Simulation summary

## WMoS4 (space group Pmmn)
GFN1-xTB (tight binding) results
remark: doubtful: it relaxed to a cell whose proportions differ from the given one's by over 8%
calculated largest Eg near the Fermi energy: 1.463 eV
calculated electronic gap between occupied and empty levels: 1.463 eV
measured: WMoS4 (alloy, P63/mmc): band gap 1.4 eV (photoluminescence at ambient conditions)

## MgCdF4 (space group Cmmm), O substituting for F (4-fold site), under +1.5% of biaxial strain in the (010) plane ({110} on the underlying tetragonal axes), 12.5% O
HSE06@PBE results
remark: doubtful
calculated largest Eg near the Fermi energy: 3.420 eV

## HgAlInS2Se2 (space group C2), Sb_Hg, 1 in every 5 substituted
DFT (PBE) results
calculated largest Eg near the Fermi energy: 1.401 eV
calculated electronic gap between occupied and empty levels: 0.000 eV

## Bi2Sb2As2Se2Te7, sheet
r2SCAN meta-GGA results
calculated largest Eg near the Fermi energy: 0.558 eV
calculated electronic gap between occupied and empty levels: 0.558 eV

## ZrTiS4 (space group P-3m1), neutral S_i, 24-atom supercell at +1% (0001) epitaxial strain
PBE+D3(BJ) results
calculated largest Eg near the Fermi energy: 0.521 eV
calculated electronic gap between occupied and empty levels: 0.521 eV

## In4Se3S (space group P3m1), neutral Vac_S, 32 atoms per supercell
HSE06@PBE results
calculated largest Eg near the Fermi energy: 0.814 eV
calculated electronic gap between occupied and empty levels: 0.814 eV

## CdZn5O6 (space group R3), neutral Vac_Zn (site 1 of 3), 24 atoms per supercell
DFT (PBEsol) results
remark: doubtful: the moment doesn't fit the electron count, so bands are partly filled on this k-mesh
calculated largest Eg near the Fermi energy: 0.682 eV
calculated electronic gap between occupied and empty levels: 0.000 eV

## Sb2As2Se3Te3 (space group Cm), neutral Te vacancy (site 2 of 3), 30-atom cell
PBE+D3(BJ) results
calculated largest Eg near the Fermi energy: 0.265 eV
calculated electronic gap between occupied and empty levels: 0.265 eV

## SnSe2, sheet, under +0.5% of biaxial strain in its plane
DFT (PBEsol) results
calculated largest Eg near the Fermi energy: 0.761 eV
calculated electronic gap between occupied and empty levels: 0.761 eV

## SiO2 (space group Pna2_1), neutral Vac_O (site 2 of 2), 24 atoms per supercell
HSE06@PBE results
calculated largest Eg near the Fermi energy: 6.985 eV
calculated electronic gap between occupied and empty levels: 6.985 eV
measured: undoped SiO2 (phase not stated): band gap 9.0 eV (300 K)

## Cd4ZnS3Se2 (space group Cm), As substituting for S (site 1 of 3), 1 in 9
DFT (PBEsol) results
remark: doubtful: the moment doesn't fit the electron count, so bands are partly filled on this k-mesh
calculated largest Eg near the Fermi energy: 0.423 eV
calculated electronic gap between occupied and empty levels: 0.000 eV

## Al2AsSb (space group P3m1), neutral As vacancy, 36-atom cell
r2SCAN+rVV10 results
calculated largest Eg near the Fermi energy: 0.315 eV
calculated electronic gap between occupied and empty levels: 0.000 eV

## chalcopyrite ZnSiAs2, neutral Li_i, 32 atoms per supercell
DFT (PBEsol) results
calculated largest Eg near the Fermi energy: 0.959 eV
calculated electronic gap between occupied and empty levels: 0.000 eV
measured: undoped ZnSiAs2 (chalcopyrite, I-42d): band gap 1.7 eV (298 K)

## BiSb3Se3Te3, neutral Se_Sb (next to 1 Se and 5 Te) in a sheet, 20 atoms per supercell
HSE06 hybrid DFT results
remark: doubtful: a missing or small moment may come from starting with too little spin, or none
calculated largest Eg near the Fermi energy: 0.426 eV
calculated electronic gap between occupied and empty levels: 0.000 eV
net spin magnetic moment per cell: 0.000 μB
max. atomic spin moment ms: 0.000 μB

## cubic perovskite KZnF3 (space group Pm-3m), Ag_Zn, 1 in every 8 substituted
HSE03 results
calculated largest Eg near the Fermi energy: 4.149 eV
calculated electronic gap between occupied and empty levels: 0.000 eV
net spin magnetic moment per cell: 1 μB
max. atomic spin moment ms: 0.531 μB

## ThHf2O6 (space group P-31m)
HSE06 hybrid DFT results
calculated largest Eg near the Fermi energy: 6.174 eV
calculated electronic gap between occupied and empty levels: 6.174 eV

## W2S3Te (space group R3m), Cl_S (site 3 of 3), 8.33% Cl doping
DFT-LDA results
calculated largest Eg near the Fermi energy: 0.555 eV
calculated electronic gap between occupied and empty levels: 0.000 eV

## cubic La2O3 (space group Ia-3), Ba substituting for La (site 2 of 2), 1 in 16
HSE06+D3(BJ) results
calculated largest Eg near the Fermi energy: 4.678 eV
calculated electronic gap between occupied and empty levels: 0.000 eV
net spin magnetic moment per cell: 1 μB
max. atomic spin moment ms: 0.093 μB
measured: La2O3 (C-form, Ia-3): optical gap 5.6 eV (film, onset of strong absorption, UV absorption edge)

## Si3Ge3N8 (space group Pm)
DFT (PBEsol) results
calculated largest Eg near the Fermi energy: 3.041 eV
calculated electronic gap between occupied and empty levels: 3.041 eV

## HgZnTe2 (space group P6_3mc), P_Te (next to 1 Hg and 3 Zn), 6.25% P doping
r2SCAN meta-GGA results
calculated largest Eg near the Fermi energy: 0.465 eV
calculated electronic gap between occupied and empty levels: 0.000 eV

## RbBe2BO3F2 (space group R32)
HSE06@PBE results
calculated largest Eg near the Fermi energy: 7.929 eV
calculated electronic gap between occupied and empty levels: 7.929 eV
measured: optical gap 8.18 eV (UV absorption edge)

## Sc3InN4 (space group P2/c), Al_In, 1 in every 4 substituted
DFT (PBEsol) results
calculated largest Eg near the Fermi energy: 0.851 eV
calculated electronic gap between occupied and empty levels: 0.851 eV

## GaAlSeS (space group P3m1)
PBE+D3 results
calculated largest Eg near the Fermi energy: 1.270 eV
calculated electronic gap between occupied and empty levels: 1.270 eV

## TaNbO5 (space group Immm), W_Nb, 1 in every 4 substituted
r2SCAN meta-GGA results
calculated largest Eg near the Fermi energy: 2.220 eV
calculated electronic gap between occupied and empty levels: 0.000 eV

## MgZnO2 (space group Pmn2_1), Fe_Zn, +1% biaxial strain in the (001) plane ({100} in the parent tetragonal cell), 1/8 doping
DFT (PBEsol) results
calculated largest Eg near the Fermi energy: 0.912 eV
calculated electronic gap between occupied and empty levels: 0.000 eV
measured: MgZnO2 (alloy, P63mc): band gap 4.5 eV (film)

## zinc-blende InP, Ga_In, 1 in every 16 substituted
HSE06@PBE results
calculated largest Eg near the Fermi energy: 1.523 eV
calculated electronic gap between occupied and empty levels: 1.523 eV
measured: undoped InP (zincblende, F-43m): band gap 1.42 eV

## BeF2 (space group P6_222)
rSCAN results
calculated largest Eg near the Fermi energy: 8.923 eV
calculated electronic gap between occupied and empty levels: 8.923 eV

## Ta3NbO10 (space group Amm2), neutral Vac_Ta (site 1 of 3), 28 atoms per supercell
DFT (PBEsol) results
calculated largest Eg near the Fermi energy: 1.260 eV
calculated electronic gap between occupied and empty levels: 0.000 eV

## LiCl (space group P3m1), Se_Cl, 1 in every 18 substituted
HSE06@PBE results
calculated largest Eg near the Fermi energy: 3.534 eV
calculated electronic gap between occupied and empty levels: 1.767 eV
net spin magnetic moment per cell: 1 μB
max. atomic spin moment ms: 0.347 μB
measured: undoped LiCl (Fm-3m): band gap 9.4 eV

## WMo3S8 (space group Pmm2), neutral W_Mo (site 3 of 3), 24 atoms per supercell
B3LYP results
calculated largest Eg near the Fermi energy: 1.833 eV
calculated electronic gap between occupied and empty levels: 1.833 eV

## InGa2Al3Te6, Zn_Ga in a sheet, 1 in every 6 substituted
DFT (PBEsol) results
calculated largest Eg near the Fermi energy: 1.327 eV
calculated electronic gap between occupied and empty levels: 0.000 eV

## YSc3InN5 (space group R3m)
DFT-LDA results
calculated largest Eg near the Fermi energy: 0.434 eV
calculated electronic gap between occupied and empty levels: 0.434 eV